Simulation summary

CoNi4Si10 (space group R-3m) was studied in BLYP, where its calculated band-gap energy equals 0.00 eV. Experiment gives CaTiO3 (orthorhombic, Pnma) a band gap of 3.6 eV. Within r²SCAN0, CaTiO3 (space group R3m) is found to have a calculated band-gap energy of 4.92 eV. Within GGA-PBE, ScBN2 (space group Cm, No. 8) (+2.4% (100) biaxial strain, out-of-plane dimension fixed) is found to have a calculated band-gap energy of 0.59 eV. Within GGA-PBE, LuLaIr6B4 (space group P6/mmm, No. 191) (-3% axial strain in the [0001] direction) is found to have a calculated band-gap energy of 0.00 eV. Experimentally, unstrained CoAl (Pm-3m) has a band gap of 0 eV (metallic, no gap). B2 CoAl (space group Pm-3m) (on the lattice of CoGa) was studied in r²SCAN, where its calculated band-gap energy equals 0.00 eV. In experiments on GeS2 (phase not stated), the band gap is 3.4 eV. Within r²SCAN, orthorhombic GeS2 (space group Fdd2) is found to have a calculated band-gap energy of 2.62 eV. D03 TaW3 was studied in GGA-PBEsol, where its calculated band-gap energy equals 0.00 eV. Within LDA, In2B2N3Sb (space group Amm2, No. 38) is found to have a calculated band-gap energy of 0.00 eV. As measured, WSeS (P3m1) has an optical gap of 1.84 eV (film, 1 layer, photoluminescence band centre). Within HSE06@PBE, tungsten sulfoselenide (space group Cm, No. 8) (+2% (001) biaxial strain, out-of-plane dimension fixed) is found to have a calculated band-gap energy of 1.33 eV. Cd3SeTe2 (space group P3m1, No. 156) (+2% strain along [0001], no Poisson relaxation) was studied in HSE06@PBE, where its calculated band-gap energy equals 0.83 eV. Within LDA, PbCdSe2 (space group Cm) is found to have a calculated band-gap energy of 0.46 eV. YGaAl2N4 (space group P3m1, No. 156) (lattice parameters set to ScGaAl2N4 values) was studied in r²SCAN, where its calculated band-gap energy equals 2.35 eV. Within HSE06@PBE, brownmillerite-type Sr2In2O5 (+1.6% axial strain in the [100] direction) is found to have a calculated band-gap energy of 2.23 eV. SnWO5 (space group I4mm, No. 107) (lattice parameters set to VWO5 values) was studied in GGA-PBEsol, where its calculated band-gap energy equals 2.49 eV. MgZnAs2O7 (space group C2, No. 5) (C2 ordered phase, 33% dissimilar pairs) was studied in HSE06@PBE (remark: doubtful: the cells may differ in a second way, such as a distortion that only some of them made, so their differences needn't come from the stated change), where its calculated band-gap energy equals 4.50 eV. Ca3ZrSn2O9 (space group Cmmm, No. 65) was studied in GGA-PBEsol, where its calculated band-gap energy equals 2.68 eV.